Computed values

| Crystal | Space group | System | expt. | Method | Remark | net magnetization [μB per atom] |
|---|---|---|---|---|---|---|
| B1 Co1 Fe1 | Ima2, orthorhombic | - | - | BLYP | - | 1.1 |
| Cr1 Hf1 N1 O1 | R3m, rhombohedral | - | - | GGA-PBE | - | 0.3 |
| Al1 Co2 Ti1 | P4/mmm, tetragonal | - | Al1 Co2 Ti1 (L2_1, Fm-3m): saturation moment per atom = 0.177 μB | r²SCAN | - | 0.3 |
| Co10 Cu1 Ni1 | P3m1, trigonal | - | - | GGA-PBE | - | 1.4 |
| Fe6 Ni1 Pd1 | P4/mmm, tetragonal | - | - | r²SCAN | - | 2.3 |
| LiCoPO4 | Pnma | +3% uniaxial strain along [010], other dimensions held | unstrained LiCoPO4 (olivine, orthorhombic, Pnma): saturation moment per atom = 0.5143 μB (along b, pulsed-field magnetization) | DFT-LDA | - | 0.4 |
| Mn1 O6 Se2 | P21/c, monoclinic | +3% uniaxial strain along [001], other dimensions held | - | r²SCAN | - | 0.3 |
| CuAl2-type chromium diantimonide | - | spins ferromagnetic | CrSb2 (I4/mcm): saturation moment per atom = 0.4 μB (saturation moment) | DFT-LDA | - | 0.7 |
| Mo1 Se2 Te2 V1 | P3m1, trigonal | +1.5% biaxial strain in the (0001) plane, other dimensions held | - | DFT-LDA | - | 0.1 |
| Mn1 Se2 Zn1 | C2/m, monoclinic | -1% biaxial strain in the (001) plane | - | DFT-LDA | - | 0.0 |
| Cr3 Se4 | C2/m, monoclinic | spins alternating (010) planes | - | DFT-LDA | - | 0.0 |
| Cr3 Ni1 Pb4 | P-3m1, trigonal | - | - | DFT-LDA | doubtful | 0.5 |